Simulation summary

evGW0@r2SCAN predicts that hexagonal Ag1 F2 Li1 (space group P63/mmc, No. 194) has a calculated lowest direct band-gap energy E_dir of 4.959 eV.

WC gives tetragonal Ga1 Na1 Te2 (space group I4/mcm, No. 140) a calculated lowest direct band-gap energy E_dir of 0.334 eV.

mTASK gives orthorhombic Al1 As1 Ga2 P2 (space group Imm2, No. 44) a calculated lowest direct band-gap energy E_dir of 3.008 eV.

HSE06+D3 gives orthorhombic S (space group Cmme, No. 67) (pressure: 2 GPa) a calculated lowest direct band-gap energy E_dir of 1.527 eV.

HSE06+D3(BJ) gives monoclinic Al2 S3 (space group C2/m, No. 12) (in the Ga2S3 lattice) a calculated lowest direct band-gap energy E_dir of 3.237 eV. As measured, unstrained Al2 S3 (α, P61) has a band gap of 4.1 eV (300 K).

DD-RSH-CAM predicts that monoclinic Lu1 Se4 Ta1 (space group P2/c, No. 13) (uniaxial [010] strain of -2%) has a calculated lowest direct band-gap energy E_dir of 1.247 eV.

DFT (PBEsol) predicts that Ca2MgN2 (space group C2/m) has a calculated lowest direct band-gap energy E_dir of 0.242 eV.

DFT (PBEsol) gives zircon-type LuPO4 (space group I41/amd) (at 8 GPa) a calculated lowest direct band-gap energy E_dir of 6.342 eV. In the lab, LuPO4 (I41/amd) at ambient pressure shows a band gap of 8.3 eV.

HSE06 hybrid DFT predicts that Cu2HgSnS4 (space group I-42m) (-2.4% uniaxial strain along [100]) has a calculated lowest direct band-gap energy E_dir of 0.838 eV, a total energy per atom referenced to zero strain of 1.738 meV/atom and a uniaxial stress σ (positive in tension) of -1.030 GPa. In experiments on unstrained Cu2HgSnS4 (I-42m), the band gap is 0.9 eV (powder, diffuse reflectance).

HSE06 hybrid DFT gives orthorhombic O4 Pb1 Si1 (space group P2221, No. 17) a calculated lowest direct band-gap energy E_dir of 3.035 eV.

HSE06 hybrid DFT gives orthorhombic O4 Pt1 Sn1 (space group Cmmm, No. 65) a calculated lowest direct band-gap energy E_dir of 1.410 eV.

r2SCAN+D3(BJ) gives XeF2 (space group I4/mmm) (at 4 GPa) a calculated lowest direct band-gap energy E_dir of 2.715 eV.